DFT (PBEsol) predicts that a 2D sheet of BiSbS3 (+1.6% biaxial strain in its plane) (remark: doubtful) has an EA of 5.49 eV.
DFT (PBE) gives D022 VNi3 (space group I4/mmm) an electronic density of states near the Fermi level (within about 0.2 eV) of 0.671 states/eV per atom and a Fermi velocity averaged over the Fermi surface of 2.728 10⁵ m/s.
rigid-ion Morse (force field) predicts that CoZnO2 (space group Cm) (-2.25% biaxial strain in the (001) plane) has an atomic volume of 11.5 Å³ per atom.
HSE03 predicts that a 2D sheet of Sb6STe8 (+1.6% biaxial strain in its plane) has an ionisation energy of 5.20 eV.
SevenNet-l3i5 (machine-learned potential) gives InGa2AlO6 (indium gallium aluminum oxide) (space group Cm) a B0 of 139 GPa.
DFT (PBEsol) gives LaLuAl2O6 (lanthanum lutetium aluminum oxide) (space group R32) (+2% uniaxial strain along [0001], other dimensions held) a CBM effective mass of 1.59 m_0.
WC predicts that Hf3ZrCN3 (space group R3m) has an electronic density of states near the Fermi level (within about 0.2 eV) of 0.292 states/eV per atom.
DFT (PBEsol) predicts that Ge5SiN8 (space group R-3m) (+2% biaxial strain in the (0001) plane) has a lattice parameter a of 5.880 angstrom, a c lattice constant of 14.02 angstrom, a ρ of 5.974 g/cc, a mean nearest-neighbour (NN) spacing of 1.929 angstrom, a minimum first-shell distance around Ge of 1.872 angstrom and a longest Ge–X distance (X = first-shell neighbor) of 2.007 angstrom.
LAK predicts that MgTaNbO6 (magnesium tantalum niobium oxide) (space group P-421m) (remark: doubtful: it includes the strain energy of another functional's geometry) has a heat of formation of -3.08 eV per atom.
DFT (PBEsol) gives SrCaRu2O6 (strontium calcium ruthenium oxide) (space group Amm2) a heat of formation of -1.90 eV per atom.
r2SCAN meta-GGA gives CdNiSe2 (space group R3m) (+1.6% biaxial strain in the (0001) plane, other dimensions held) an electronic density of states near the Fermi level (within about 0.2 eV) of 0.477 states/eV per atom, a Fermi velocity averaged over the Fermi surface of 3.232 10⁵ m/s, a spin polarization near the Fermi level of -35.96 % and a maximum site-projected spin moment of 1.229 μB.
HSE06@PBE gives orthorhombic CaH2 a computed smallest direct gap of 5.009 eV.
PET-OMat-S (machine-learned potential) predicts that intermetallic CoNiZnSn (space group P4mm) (+1.2% biaxial strain in the (001) plane) has a strain energy per atom of 1.871 meV per atom and a direction-averaged in-plane stress σip (positive for tension) of 1.857 GPa.
SevenNet-0 (machine-learned potential) gives CsH (cesium hydride) (space group Pm-3m) a B0 of 21 GPa. Measurements on it find a bulk modulus of 14.2 GPa (8-coordinate, high-pressure phase).
r2SCAN meta-GGA gives Fe3P (space group I-4) an electronic density of states near the Fermi level (within about 0.4 eV) of 0.637 states/eV per atom, a spin polarization near the Fermi level of -52.87 % and a maximum site-projected spin moment of 2.747 μB. In the lab, it shows an ordered moment of 1.83 μB (for Fe, neutron diffraction).
DFT (PBEsol) predicts that K2TlScBr6 (potassium thallium scandium bromide) (space group Fm-3m) (at 8 GPa) has a lattice parameter a of 10.54 angstrom, a ρ of 4.579 g/cc, a mean nearest-neighbour (NN) spacing of 2.769 angstrom, a minimum first-shell distance around K of 3.729 angstrom, a longest K–X distance (X = first-shell neighbor) of 3.729 angstrom and a volumetric strain of -20.79 %.
GLLB-SC predicts that AlScSi2O7 (space group C2) (+1.5% biaxial strain in the (100) plane, other dimensions held) has an orientationally averaged effective hole mass (harmonic average) of 3.043 m_0.
PBE+D3(BJ) gives Mo3WSe8 (space group Pmm2) a ρ of 7.737 g/cc, a mean nearest-neighbour (NN) spacing of 2.527 angstrom, a lattice parameter a of 3.277 angstrom, a b lattice parameter of 12.73 angstrom, a c lattice constant of 5.676 angstrom and an average distance from the W site to its 6 nearest neighbors of 2.531 angstrom.
PBE+D3(BJ) gives InGa3Se3S (space group P3m1) a CBM effective mass of 0.12 m_0.
r2SCAN meta-GGA predicts that InAlO3 (indium aluminum oxide) (space group R3m) has a ρ of 6.082 g/cc, a mean nearest-neighbour (NN) spacing of 1.903 angstrom, a lattice parameter a of 5.188 angstrom and a c lattice constant of 6.668 angstrom.
DFT-LDA gives Ta2Mo2O11 (tantalum molybdenum oxide) (space group R-3m) (+1.5% uniaxial strain along [11-20]) (remark: doubtful) an orientationally averaged effective hole mass (harmonic average) of 2.176 m_0.
HSE06 hybrid DFT predicts that ZrHf3O8 (zirconium hafnium oxide) (space group Pmm2) has a computed smallest direct gap of 6.098 eV.
DFT (PBE) gives BaSr2Ti3O9 (barium strontium titanium oxide) (space group Cmmm) (remark: doubtful) an orientationally averaged effective hole mass (harmonic average) of 1.153 m_0.
DFT-LDA predicts that BAlN2 (space group P-4m2) (-1% biaxial strain in the (001) plane) (remark: doubtful) has an orientationally averaged effective hole mass (harmonic average) of 0.751 m_0.
DFT (PBEsol) gives intermetallic Nb2CuAl (space group Pmmm) (+0.5% biaxial strain in the (001) plane) an atomic volume of 15.5 Å³ per atom.
TPSS predicts that CeVO3 (cerium vanadium oxide) (space group Pm-3m) (remark: doubtful) has an atomic volume of 11.6 Å³ per atom. In the lab, it shows a volume of 11.86 Å³/atom (diffraction).
DFT (PBE) predicts that CoPt4Ni3Si8 (cobalt platinum nickel silicide) (space group Pm) (+0.8% uniaxial strain along [001]) has a lattice parameter a of 5.385 angstrom, a b lattice parameter of 3.458 angstrom, a c lattice constant of 11.82 angstrom, a ρ of 9.354 g/cc, a mean nearest-neighbour (NN) spacing of 2.348 angstrom and a minimum first-shell distance around Ni of 2.254 angstrom.
DFT (PBE) predicts that cubic PbTiO3 (space group Pm-3m) (at 5 GPa) has a lattice parameter a of 3.933 angstrom, a ρ of 8.274 g/cc, a mean nearest-neighbour (NN) spacing of 2.129 angstrom, a minimum first-shell distance around Pb of 2.781 angstrom, a longest Pb–X distance (X = first-shell neighbor) of 2.781 angstrom and a volumetric strain of -2.693 %. Experimentally, PbTiO3 (P4mm) at ambient pressure has a density of 7.78 g/cm³ (ceramic). Experimentally, PbTiO3 (cubic, Pm-3m) at ambient pressure has a = 3.97 Å.
DFT (PBEsol) gives TiHf2NbO8 (titanium hafnium niobium oxide) (space group Cmm2) an electronic density of states near the Fermi level (within about 0.4 eV) of 0.402 states/eV per atom, a spin polarization near the Fermi level of 48.09 % and a maximum site-projected spin moment of 0.446 μB.
DFT (PBEsol) gives VMnAl2B2 (vanadium manganese aluminum boride) (space group Amm2) an atomic volume of 10.3 Å³ per atom.
DFT (PBEsol) predicts that antiperovskite Mn3PdN (space group Pm-3m) (spins alternating (111) planes) has an electronic density of states near the Fermi level (within about 0.4 eV) of 1.231 states/eV per atom, a maximum site-projected spin moment of 1.927 μB and an E − EFM (FM-initialized reference) of -16.81 meV per Mn atom.
DFT (PBEsol) predicts that YbMn2SbBi (space group P3m1) (+1.6% uniaxial strain along [0001], other dimensions held) has a mean nearest-neighbour (NN) spacing of 2.749 angstrom, a minimum first-shell distance around Yb of 3.138 angstrom and a longest Yb–X distance (X = first-shell neighbor) of 3.172 angstrom.